DFT results

PET-OMAD-S (machine-learned potential) predicts that AuAg [R-3m] has a volume of 16.7 Å³/atom.
PET-OMAD-S (machine-learned potential) predicts that Na₂O₆SnW [R3̄, #148] ((0001) plane strained biaxially by +0.75%) has a volume of 11.9 Å³/atom.
EAM (force field) predicts that Co₃Ta [P3m1, #156] (pressure: 5 GPa) has a volume of 12.3 Å³/atom. In the lab, Co3Ta (Pm-3m) at ambient pressure shows a volume of 12.36 Å³/atom (diffraction).
optB88-vdW predicts that HfCl4 [P2/c] has a volume of 26.7 Å³/atom. Experiment gives it a volume of 27.35 Å³/atom (diffraction).
PET-OMat-S (machine-learned potential) gives ordered Ge₀.₅Si₂.₅N₄ [Pm, #6] a volume of 10.9 Å³/atom.
DFT (PBEsol) predicts that ZrTa3WC5 [Cm] (-0.75% biaxial strain in the (010) plane) has a volume of 11.0 Å³/atom.
DFT (PBEsol) gives GeSi9 [I-4] a volume of 20.4 Å³/atom.
CHGNet 0.3.0 (machine-learned potential) gives beta-cobalt a volume of 10.8 Å³/atom. When it is measured, the volume is 11.17 Å³/atom (diffraction).
MACE-MPA-0 (machine-learned potential) predicts that InAlAsSb [Pmm2] has a volume of 29.4 Å³/atom.
rigid-ion Morse (force field) predicts that ordered Ba₀.₅Sr₀.₅TiO₃ [Imm2, #44] (+1.2% [100] uniaxial strain) (remark: doubtful) has a volume of 12.5 Å³/atom.
PET-OMAD-S+D3(BJ) (machine-learned potential) predicts that wurtzite indium antimonide ((112̄0) plane strained biaxially by +1.2%) has a volume of 33.8 Å³/atom. In experiments on unstrained InSb (F-43m), the volume is 33.98 Å³/atom (diffraction).
DFT (PBEsol) gives manganese niobate [P4₂/mnm, #136] (+0.8% [110] uniaxial strain) a volume of 11.5 Å³/atom. When unstrained MnNb2O6 (Pbcn) is measured, the volume is 11.73 Å³/atom (diffraction).
DFT (PBE) gives GeSn2N4 [P21/m] a volume of 15.8 Å³/atom.
r2SCAN meta-GGA predicts that ordered Hg₀.₅Zn₀.₅Se [P3m1, #156] ((0001) plane strained biaxially by +0.8%) has a volume of 26.3 Å³/atom.
GFN1-xTB (tight binding) predicts that SiGe [P-6m2] has a volume of 23.1 Å³/atom.
PET-OMat-S (machine-learned potential) predicts that ordered In₀.₅Al₀.₅N [I4̄2d, #122] has a volume of 13.1 Å³/atom.
revPBE+SOC predicts that K2WCl6 [Fm-3m] has a volume of 31.5 Å³/atom.
DFT-LDA predicts that ordered Ta₀.₂₅Nb₀.₇₅Co₂ [P4̄m2, #115] ((001) plane strained biaxially by -2%) has a volume of 11.7 Å³/atom.
DFT (PBE) gives BaPbTi2O6 [Amm2] a volume of 13.3 Å³/atom.
DFT (PBEsol) gives Ba₂O₆SnZr [P4/mmm, #123] (-3% [001] uniaxial strain) a volume of 14.2 Å³/atom.
DFT (PBEsol) gives FeSi-type AuBe a volume of 12.8 Å³/atom. Experiment gives it a volume of 12.71 Å³/atom (diffraction).
MACE-MPA-0 (machine-learned potential) gives ordered PdTe₀.₅Se₁.₅ [P2₁, #4] ((010) plane strained biaxially by +1.6%) a volume of 22.0 Å³/atom.
SevenNet-0 (machine-learned potential) predicts that ordered K₁.₅Na₀.₅WO₃ [P3̄, #147] has a volume of 21.1 Å³/atom.
SevenNet-l3i5 (machine-learned potential) gives NdTe₂Tl [R3̄m, #166] a volume of 37.3 Å³/atom.
DFT (PBEsol) gives cubic perovskite lead titanate (pressure: 8 GPa) a volume of 11.6 Å³/atom. In the lab, PbTiO3 (P4mm) at ambient pressure shows a volume of 12.67 Å³/atom (158 K, diffraction).
SevenNet-0+D3(BJ) (machine-learned potential) predicts that B₇N₈Sc [Cm, #8] (+1% [010] uniaxial strain) has a volume of 9.4 Å³/atom.
DFT (PBE) predicts that wurtzite cadmium telluride has a volume of 35.9 Å³/atom. When CdTe (F-43m) is measured, the volume is 34.01 Å³/atom (diffraction).
PET-OMAD-S (machine-learned potential) predicts that AuSbSn₈ [C222, #21] ((100) plane strained biaxially by +3%) has a volume of 27.2 Å³/atom.
optB88-vdW predicts that β-brass (CuZn) [Pm-3m] has a volume of 12.8 Å³/atom. In the lab, it shows a volume of 12.77 Å³/atom (diffraction).
SevenNet-0 (machine-learned potential) gives Ni3AgCuIn [P-6m2] (at 2.5 GPa) a volume of 13.6 Å³/atom.
DFT (PBEsol) gives NbO₁₀PSb₂ [Pm, #6] a volume of 13.9 Å³/atom.
DFT-LDA predicts that Al₂BP₃ [P3m1, #156] has a volume of 17.1 Å³/atom.